First-principles data

Within PET-OMat-S (machine-learned potential), Sn2Cu3Ag3 (space group R3m) (remark: without LO-TO splitting) is found to have a highest phonon wavenumber at q = 0 (without LO–TO splitting) of 158 cm⁻¹.
Within GFN1-xTB (tight binding), Pb3CdTe4 (space group Imma) (-2.4% biaxial strain in the (100) plane) is found to have a mean atomic volume of 28.4 A^3/atom.
Within GGA-PBEsol, orthorhombic CaCl2 (space group Pnnm) (+2% biaxial strain in (100), no Poisson relaxation) (remark: without LO-TO splitting) is found to have a highest phonon wavenumber at q = 0 (without LO–TO splitting) of 234 cm⁻¹.
Pd3Pt3GeSi2 (space group Amm2) ((001) in-plane biaxial strain of -1.2%) was studied in GGA-PBEsol, where its mean atomic volume equals 14.4 A^3/atom.
Within rev-vdW-DF2, Sb3V3N8 (space group Pm) (remark: doubtful: it includes the strain energy of another functional's geometry) is found to have a ΔH_f of -0.18 eV per atom.
AlSc3C (space group Pm-3m) (cell parameters taken from Ti3AlC) was studied in revPBE, where its lowest optical phonon frequency at Γ (imaginary shown as negative) equals 192.4 cm⁻¹.
Sn3C2Ge (space group I-4m2) (uniaxially strained by -1% along [110]) was studied in GGA-PBEsol (remark: doubtful), where its mean density of states in a window of roughly ±0.2 eV centred on E_F equals 0.130 states/eV per atom.
Ni was studied in r²SCAN, where its magnetic moment equals 0.70 μB per atom. When Ni (Fm-3m) is measured, the saturation moment per atom is 0.6 μB (fcc).
Within GGA-PBE, ZrFeO3 (space group R3c) is found to have a magnetic moment of 0.00 μB per atom.
Within PBE+U, Ag2Cr3Se6O18 (space group P-1) is found to have a ΔH_f of -1.39 eV per atom.
Within GGA-PBEsol, AlTi (space group P4/mmm) (cell parameters taken from MnAl) is found to have a mean density of states in a window of roughly ±0.2 eV centred on E_F of 0.796 states/eV per atom, an average band velocity magnitude at E_F of 3.993 10⁵ m/s, a direction-averaged Drude plasma frequency of 5.506 eV, a basal-plane Drude plasma energy ħω_p of 5.746 eV, a bare c-axis plasma frequency ω_p,c of 4.992 eV and a direction-averaged ρλ of 7.361 10⁻¹⁶ Ω m².
Within Stillinger-Weber (force field), Hg5S4Se (space group I-4m2) is found to have a mean atomic volume of 25.7 A^3/atom.
cubic GeTe (space group Fm-3m) was studied in GGA-PBEsol, where its mean atomic volume equals 25.6 A^3/atom. When GeTe (Fm-3m) is measured, the volume is 26.81 Å³/atom (diffraction).
PbB2CGe (space group Ima2) (at 9 GPa) was studied in MACE-MPA-0 (machine-learned potential), where its mean atomic volume equals 13.8 A^3/atom.
Within GGA-PBEsol, Ge2SbS2I3 (space group Cmcm) (pressurized to 2 GPa) is found to have a calculated electronic band gap of 0.62 eV.
Within SevenNet-0+D3(BJ) (machine-learned potential), TiZrSrBaO6 (space group P4/n) is found to have a ΔH_f of -3.29 eV per atom.
ZrHf2Lu (space group Pmm2) was studied in r²SCAN, where its lowest optical phonon frequency at Γ (imaginary shown as negative) equals 75.25 cm⁻¹.
Within GGA-PBEsol, SrRuO3 (space group Imma) is found to have a mean density of states in a window of roughly ±0.4 eV centred on E_F of 0.532 states/eV per atom, a spin polarization around the Fermi energy of -20.98 % and a maximum local spin moment of 0.942 Bohr magnetons. As measured, SrRuO3 (Pnma) has an ordered moment of 1.4 μB (for Ru, neutron powder diffraction).
Within DFT-LDA, GaSc3O6 (space group R3) (uniaxially strained by +2.4% along [1-100]) (remark: doubtful) is found to have a CBM effective mass of 1.87 m₀.
Within GGA-PBE, In3Pd2Co6Li2 (space group P63/mmc) is found to have a maximum local spin moment of 1.600 Bohr magnetons.
Within CHGNet 0.3.0 (machine-learned potential), half-Heusler BiPtDy (remark: not the ground state) is found to have a mean atomic volume of 25.6 A^3/atom.
WMgSr2O6 (space group P4/mcc) was studied in HSE06@PBE, where its calculated electronic band gap equals 3.31 eV. Experimentally, WMgSr2O6 (phase not stated) has an optical gap of 3.6 eV (absorption onset, approximate).
WHfO4 (space group Cmmm) (cell parameters taken from HfZrO4) was studied in GGA-PBEsol, where its mean density of states in a window of roughly ±0.2 eV centred on E_F equals 0.877 states/eV per atom.
Mo3Hf3C2N4 (space group P-3m1) (pressurized to 20 GPa) was studied in GGA-PBE, where its mean density of states in a window of roughly ±0.4 eV centred on E_F equals 0.418 states/eV per atom.